The neutral H interstitial (H_i) in Nb2MgS4 (space group Pnnm, #58) (28-atom cell, chemical potentials of the pure elements) was studied in HSE06 (remark: doubtful: it includes the strain energy of another functional's geometry), where its energy of formation equals 1.3 eV.
Within PBEsol, a neutral Sc monovacancy (V_Sc) (site 1 of 7) in TiHfSc14 (space group Amm2, #38) (32-atom cell, chemical potentials of the pure elements) is found to have an energy of formation of 1.8 eV.
A neutral Se monovacancy (V_Se) in Sn3As2Se6 (space group P-3, #147) (33-atom cell, chemical potentials of the pure elements) was studied in PBEsol, where its energy of formation equals 0.9 eV.
Within mBEEF, the (010) face of TaLi3O4 (space group C2/m, #12) (4.6 Å thick) (remark: doubtful: it includes the strain energy of another functional's geometry) is found to have an E_surf of 1.8 J m-2.
Within PBEsol, the (10-10) face of YMg5 (space group R32, #155) (4.8 Å thick) is found to have an E_surf of 0.8 J m-2.
WMoVSe6 (space group Cm) was studied in r2SCAN, where its density of states within about 0.2 eV of the Fermi energy equals 0.115 states/eV per atom, its spin polarization P close to the Fermi level equals -53.30 % and its maximum local spin moment equals 0.913 μ_B.
ReMoS3Se (space group P2/m, #10) was studied in r²SCAN+D3(BJ), where its density of states within about 0.4 eV of the Fermi energy equals 0.413 states/eV per atom.
The (11-20) face of Al5Ni2Rh2Ir (space group R3m, #160) (8.3 Å thick) was studied in HSE12s, where its electron work function equals 5.0 eV.
Within HISS, trirutile Ta2NiO6 is found to have a theoretical widest band gap in the vicinity of the Fermi level of 5.053 eV, a theoretical energy of the lowest unoccupied state relative to the highest occupied state of 5.053 eV and a maximum local spin moment of 1.774 μ_B. In the lab, it shows an ordered moment of 1.6 μB (for Ni, 1.5 K, neutron powder diffraction).
Within HSE06, Lu-site Sr (Sr_Lu) in Cu2ScLuO2Se2 (space group P4mm, #99) (1 out of 4) is found to have a theoretical widest band gap in the vicinity of the Fermi level of 2.067 eV and a theoretical energy of the lowest unoccupied state relative to the highest occupied state of 0.000 eV.
A neutral H interstitial in Mo2V2Se7Te (space group Cm) (24-atom cell) was studied in r²SCAN+rVV10, where its density of states within about 0.4 eV of the Fermi energy equals 0.144 states/eV per atom, its spin polarization P close to the Fermi level equals 4.80 %, its total magnetization of the cell equals 2.986 μ_B and its maximum local spin moment equals 1.163 μ_B.
Y substituting for In in AuIn2 (space group Fm-3m) (1 in 16) was studied in r2SCAN, where its density of states within about 0.4 eV of the Fermi energy equals 0.339 states/eV per atom.
Within r2SCAN, La4Ni3PtSn2 (space group Cm) is found to have a crystal density of 8.207 g/cm³, an average distance from each atom to its closest neighbor of 2.756 Å, a lattice parameter along the a axis of 8.456 Å, a b of 7.753 Å, a c-axis lattice parameter of 7.491 Å and a lattice angle β of the conventional cell of 106.4 degrees.
A neutral O interstitial in Ga6N2PAs3 (space group P1) (24-atom cell) was studied in HSE12, where its density of states within about 0.4 eV of the Fermi energy equals 0.022 states/eV per atom.
Within r²SCAN+D4+SOC, SrAuSi (space group P3m1) is found to have a density of states within about 0.4 eV of the Fermi energy of 0.468 states/eV per atom.
Co2LuY3Mg3 (space group Pm, #6) was studied in r2SCAN, where its average distance between Y and its 2 nearest neighbours equals 2.782 Å and its average distance between Lu and its 2 nearest neighbours equals 2.627 Å.